Calculated properties

We ran r2SCAN+D3(BJ) on an ultrathin sheet of ZrTi₂SnSe₈ (space group P2/m, monoclinic) (2-layer-thick film) and found that its IP is 5.87 eV. When Ga on the Fe site (Ga_Fe) (15-fold site) in eta-Fe₅Si₃ (substituted fraction x = 1/20) is calculated with PBEsol+DMFT, the long-time d-shell moment in the paramagnet (maximum over sites) is 1.163 Bohr magnetons and the largest unscreened (instantaneous) d-shell local moment is 2.024 Bohr magnetons. When Ac4Cd4AsP3O4 (space group I4mm) is calculated with hybrid DFT (HSE06), the theoretical band-gap energy is 1.95 eV. When a thin film exposing the (010) face of Mg₂Zn₃Al₂ (slab thickness of about 10 Å, indexed in the ordered cell, Mg atoms nearest the surface replaced with Ag) is calculated with DFT-PBEsol (remark: doubtful), the work function is 4.42 eV. We ran r2SCAN+D3(BJ) on neutral H in an interstitial position (Hᵢ) in Zr₂TiVS₈ (space group P3̄m1, trigonal) (periodic cell with 36 atoms) (remark: doubtful: the cells may differ in a second way, such as a distortion that only some of them made, so their differences needn't come from the stated change) and found that its largest displacement magnitude among host-lattice atoms is 0.217 Å. When Y₂C₃N₆ (space group C2/m, monoclinic) is calculated with DFT (r2SCAN), the formation enthalpy is -0.97 eV atom⁻¹. When Al2BiSbO8 (space group Cmmm) is calculated with DFT (r2SCAN), the formation enthalpy is -2.13 eV atom⁻¹. When a neutral Cu interstitial in InGa5P6 (space group P-4m2) (24-atom cell, from the pure elements) is calculated with PET-OMat-S (machine-learned potential), the formation energy is 1.53 eV. When the (110) surface of InGaAsSb (space group P4mm) (16.1 Å film) is calculated with MACE-MPA-0 (machine-learned potential), the surface energy σ is 0.15 J m-2. When a neutral Sc vacancy (V_Sc) (site 5 of 6) in YSc₆InN₈ (space group R3m, rhombohedral) (48-atom host supercell, chemical potentials taken from the elemental phases) is calculated with DFT-PBEsol (remark: doubtful), the formation energy is 9.61 eV. We ran DFT-PBEsol on VPt₂Pd₆ (space group Fmmm, orthorhombic) and found that its formation enthalpy is -0.23 eV atom⁻¹. We ran DD-r2SCANH on tetragonal CsSnBr₃ and found that its theoretical band-gap energy is 1.38 eV. We ran DFT (LDA) on the (0001) surface of Sr3IrN3 (space group P63/m) (13.1 Å film) and found that its IP is 2.30 eV. When tetragonal YNbO4 (space group I41/a) is calculated with rSCAN (remark: doubtful: it includes the strain energy of another functional's geometry), the formation enthalpy is -3.41 eV atom⁻¹. When the (110) surface of Zr2CoNiSb2 (space group I-42d) (8.5 Å film) is calculated with DFT-PBEsol, the electronic density of states near the Fermi level (within about 0.2 eV) is 0.552 states/eV per atom. When undoped ZrSiO4 (I41/amd) is measured, the band gap is 7.1 eV (estimate from synchrotron-excited luminescence spectra). We ran hybrid DFT (HSE06) on K on the Zr site (K_Zr) in reidite (ZrSiO₄) (substituted fraction x = 1/4) and found that its theoretical largest eigenvalue gap in the neighborhood of the Fermi level is 3.570 eV, its theoretical ε(lowest unoccupied) − ε(highest occupied) is 0.136 eV, its net spin magnetization integrated over the cell is 3 Bohr magnetons and its maximum local spin moment is 0.438 Bohr magnetons.